We ran r²SCAN+U on CsNiVF6 (space group Imma) and found that its shear modulus is 33 GPa and its Young's modulus is 83 GPa.
When Na4 Ni1 O6 Ta1 (space group C2) is calculated with r²SCAN+U, the density is 5.30 g/cm³ and the energy above competing phases is 51 meV/atom.
When Be4 Na1 O7 Sb1 (space group F-43m) is calculated with r²SCAN, the magnetic moment is 0.00 μB/atom.
We ran an optimally tuned hybrid on LiBO2 (space group Pca21) and found that its calculated band gap is 11.92 eV. In experiments on LiBO2 (P21/c), the optical gap is 7.56 eV (vacuum-UV transmission cutoff).
When orthorhombic perovskite YScO3 is calculated with r²SCAN, the formation energy is -3.85 eV/atom.
We ran r²SCAN+rVV10 on La1 S2 Tl1 (space group R-3m) and found that its density is 5.86 g/cm³, its energy above competing phases is 8 meV/atom and its cohesive energy is 4.92 eV/atom.
We ran HSE on In2 K1 Na1 Te4 (space group I-4) and found that its calculated band gap is 2.01 eV.
When Cu1 Mg3 Ni1 Sb3 (space group P3m1) is calculated with r²SCAN, the bulk modulus is 68 GPa.